First-principles data

## CoInTeO5 (P21/c)
r2SCAN+U+rVV10 results
crystallographic density Dx: 5.90 g/cm^3
E_hull (compound itself excluded from the hull): 114 meV per atom

## monoclinic tricobalt tetraselenide
r2SCAN+rVV10 results
crystallographic density Dx: 7.05 g/cm^3
cohesive energy per atom: 4.00 eV atom⁻¹
total density of states (TDOS) at EF: 0.13 per eV per atom
expt.: Co3Se4 (bornhardtite, Fd-3m): density = 6.17 g/cm³

## Cr2SiO6 (No. 136)
HSE06 hybrid DFT results
Young's modulus calculated with HSE06: 345 GPa
elastic shear modulus: 132.5 GPa
K_HSE06: 287 GPa

## YMn3O5 (yttrium manganese oxide) (No. 156)
r2SCAN meta-GGA results
total magnetic moment per atom: 0.00 μB/atom

## MgSiO3 (magnesium metasilicate) (No. 9)
r2SCAN meta-GGA results
crystallographic density Dx: 2.46 g/cm^3
E_hull (compound itself excluded from the hull): 124 meV per atom
cohesive energy per atom: 5.92 eV atom⁻¹
expt.: MgSiO3 (phase not stated): density = 3.192 g/cm³ (298 K)

## Zr-Fe compound Zr2Fe (No. 139)
r2SCAN meta-GGA results
maximum on-site magnetic moment: 1.92 μ_B
spontaneous magnetization: 0.30 T
magnitude of the spin polarisation of the Fermi-level density of states: 44 %
energetic preference for ferromagnetism over the lowest-lying alternative ordering: 10.8 meV per magnetic atom

## Sc2TaS5 (P-1)
r2SCAN+rVV10 results
formation enthalpy: -1.75 eV atom⁻¹

## BaGdO (barium gadolinium oxide) (No. 14)
r2SCAN meta-GGA results
average volume per atom: 35.4 Å³ per atom

## LaAlO3 (P-1)
r2SCANh results
calculated Eg^dir: 5.06 eV
crystallographic density Dx: 5.27 g/cm^3
E_hull (compound itself excluded from the hull): 207 meV per atom
expt.: LaAlO3 (R-3c): band gap = 5.6 eV (single crystal, optical measurement); LaAlO3 (perovskite, R-3c): density = 6.532 g/cm³ (from unit-cell volume)

## Ni2Ir2S5 (P63/mmc)
r2SCAN+rVV10 results
crystallographic density Dx: 7.82 g/cm^3
E_hull (compound itself excluded from the hull): 178 meV per atom
cohesive energy per atom: 4.82 eV atom⁻¹
total density of states (TDOS) at EF: 0.37 per eV per atom

## NbV2As3 (P-6m2)
r2SCAN meta-GGA results
E_hull (compound itself excluded from the hull): 8 meV per atom
total density of states (TDOS) at EF: 0.32 per eV per atom

## Pd7Se2 (P21/c)
r2SCAN meta-GGA results
formation enthalpy: -0.17 eV atom⁻¹